Computed values

formula; symmetry; theory; result; experiment
ordered Hg0.75Cd0.25S0.5Te0.5; #123; SCAN; density of states N(E) averaged over approximately E_F ± 0.2 eV 0.488 states/eV per atom; -
trigonal Te; P3121; RPBE+D3; "elastic stiffness c44 31.52 GPa; Voigt-Reuss-Hill Poisson ratio ν_VRH 0.204; longitudinal wave velocity of the polycrystalline aggregate 2.667 km/s; isotropic aggregate V_S 1.626 km/s; Debye temperature from elastic wave velocities 165.2 K"; C44 32.7 GPa (trigonal, single crystal, 298 K), Poisson's ratio 0.33 (hexagonal), longitudinal speed of sound 2610 m/s, transverse speed of sound 1.41 km/s (polycrystal, 98% dense, ultrasonic pulse-echo), Debye temperature 152 K (calorimetric, low-temperature limit)